DFT results

Task: estimate the HSE06@PBE result for Cd2SeTe in Pmn2_1, orthorhombic (strained +6.75% in shear between [001] and [100]).
Answer: calculated E_gap 0.96 eV

Q: What does SevenNet-0 (machine-learned potential) give for TiTa in Cmmm, orthorhombic (+1% biaxial strain parallel to (001))?
A: The lowest Γ-point phonon frequency excluding acoustic modes (imaginary reported as negative) is 58.94 1/cm.

Q: What does PBE give for LaPd2As2 in I4/mmm (-1% biaxial strain in the (001) plane)?
A: The DOS near EF (about ±0.2 eV) is 0.306 states/eV per atom, the strain energy per atom is 1.324 meV atom⁻¹ and the avg. in-plane stress (+ = tension) is -1.022 GPa.

Q: What does r2SCAN give for CuZnO2 in P3m1, trigonal?
A: The DOS near EF (about ±0.4 eV) is 0.422 states/eV per atom, the spin polarization around the Fermi energy is -74.52 % and the maximum spin magnetic moment on a single atom is 0.647 μ_B.

Task: estimate the rVV10 result for SnMoS4 in P-6m2, hexagonal (remark: doubtful: the gap is so narrow that the bands may be crossed or inverted).
Answer: calculated E_gap 0.03 eV

Task: estimate the PBE result for FeNi2Zn in Pmmm.
Answer: DOS near EF (about ±0.2 eV) 0.679 states/eV per atom, average Fermi velocity 3.678 10⁵ m/s, spin polarization around the Fermi energy -52.28 % and maximum spin magnetic moment on a single atom 2.756 μ_B

Q: What does PBEsol give for Hf2ZrTiO8 in R3m, rhombohedral?
A: The enthalpy of formation is -3.41 eV/atom.

Task: estimate the PET-OMAD-S (machine-learned potential) result for ScNbTe3 in R-3.
Answer: lowest Γ-point phonon frequency excluding acoustic modes (imaginary reported as negative) -57.32 1/cm

Q: What does vdW-DF2 give for W2MoO9 in Cmmm (-1.5% uniaxial strain along [010]) (remark: doubtful: the gap is so narrow that the bands may be inverted)?
A: The effective mass of electrons is 0.23 mₑ.

Task: estimate the PET-OMat-S (machine-learned potential) result for Y2Sc5GaN8 in P4/mmm, tetragonal.
Answer: atomic volume 12.2 Å³ per atom

Task: estimate the MACE-MPA-0 (machine-learned potential) result for SnGeS4 in I-4, tetragonal (uniaxial strain ∥ [100]: +2.4%).
Answer: strain energy per atom 0.892 meV atom⁻¹ and uniaxial stress σ (positive in tension) 0.430 GPa

Task: estimate the LDA result for TiW2NbSi4 in Pmm2, orthorhombic.
Answer: DOS near EF (about ±0.2 eV) 0.426 states/eV per atom

Task: estimate the PBEsol result for ScInAl2O6 in P-3m1.
Answer: K0 202 GPa

Task: estimate the PBE result for Sn2GeSiO8 in Cmm2, orthorhombic.
Answer: effective mass of electrons 0.22 mₑ

Task: estimate the rev-vdW-DF2 result for FeS in P4/nmm, tetragonal.
Answer: DOS near EF (about ±0.2 eV) 0.543 states/eV per atom and average Fermi velocity 3.078 10⁵ m/s

Q: What does PET-OMat-S (machine-learned potential) give for FeCo4Ni3 in P-4m2, tetragonal?
A: The elastic constant C44 is 140.7 GPa, the Poisson's ratio (Hill) is 0.283, the polycrystalline P-wave velocity is 5.861 km/s, the speed of sound (shear waves, polycrystal) is 3.224 km/s and the Debye temperature ΘD from the average sound velocity is 482.1 K.

Q: What does LAK give for CoPdGeSi in P4mm, tetragonal?
A: The enthalpy of formation is 0.01 eV/atom.

Task: estimate the PBE result for GdScO3 in Pnma (+1.5% uniaxial strain along [100]).
Answer: distance from Sc to its farthest first-shell neighbor 2.143 Å and average transverse strain -0.474 %

Q: What does PBEsol give for ZrMn6Al3As3 in P-6m2 (+1.5% biaxial strain in the (0001) plane)?
A: The DOS near EF (about ±0.4 eV) is 0.616 states/eV per atom, the spin polarization around the Fermi energy is 6.50 %, the maximum spin magnetic moment on a single atom is 2.039 μ_B, the strain energy per atom is 6.616 meV atom⁻¹ and the avg. in-plane stress (+ = tension) is 5.225 GPa.

Task: estimate the PBEsol result for Sc3BBi in Pm-3m, cubic.
Answer: DOS near EF (about ±0.2 eV) 0.525 states/eV per atom, G_VRH 66.40 GPa, Hill-averaged Young's modulus 157.9 GPa, elastic constant C11 195.1 GPa, elastic constant C12 29.27 GPa and elastic constant C44 57.20 GPa

Task: estimate the PBEsol result for Ce2HfO6 in Immm, orthorhombic.
Answer: calculated E_gap 1.98 eV

Q: What does AM05 give for ThCu2Si2 in I4/mmm, tetragonal (remark: doubtful: it includes the strain energy of another functional's geometry)?
A: The enthalpy of formation is -0.65 eV/atom.

Task: estimate the r2SCAN result for C15b MgCu4Sn (uniaxial strain ∥ [110]: -1%).
Answer: atomic volume 14.2 Å³ per atom

Q: What does PBEsol give for LaCoSb3 in C2/m, monoclinic?
A: The DOS near EF (about ±0.2 eV) is 0.454 states/eV per atom.

Q: What does PBEsol give for HfTa3Si4 in Pmmm, orthorhombic (5 GPa)?
A: The distance from Hf to its farthest first-shell neighbor is 2.968 Å and the relative volume change is -2.722 %.

Q: What does r2SCAN give for BaSrTi2O6 in Cm, monoclinic (strained +4.5% in shear between [100] and [010])?
A: The effective mass of electrons is 0.68 mₑ.

Q: What does PBEsol give for CaSrHf2O6 in P4/mmm, tetragonal?
A: The calculated E_gap is 3.64 eV.

Task: estimate the LDA result for CuO in P4_2/mmc, tetragonal (uniaxial strain ∥ [001]: +1.2%).
Answer: atomic volume 10.5 Å³ per atom
As measured, unstrained CuO (C2/c) has a volume of 10.13 Å³/atom (diffraction).

Q: What does PBE give for MnFePb4 in I422, tetragonal (remark: doubtful: it includes the strain energy of another functional's geometry)?
A: The enthalpy of formation is 0.28 eV/atom.

Task: estimate the SevenNet-l3i5 (machine-learned potential) result for PbZn4Se3Te2 in R3m.
Answer: lowest Γ-point phonon frequency excluding acoustic modes (imaginary reported as negative) 12.47 1/cm

Task: estimate the r2SCAN result for KCr3Mn4O12 in Im-3, cubic.
Answer: calculated k-mesh bandgap (can be wider than the actual bandgap, values under 0.1 eV given as 0) 0.00 eV

Q: What does PBE give for Ba3ZrTi2O9 in Cmmm, orthorhombic (remark: doubtful: the result may have an error that comes from the set-up or the analysis)?
A: The effective mass of electrons is 0.65 mₑ.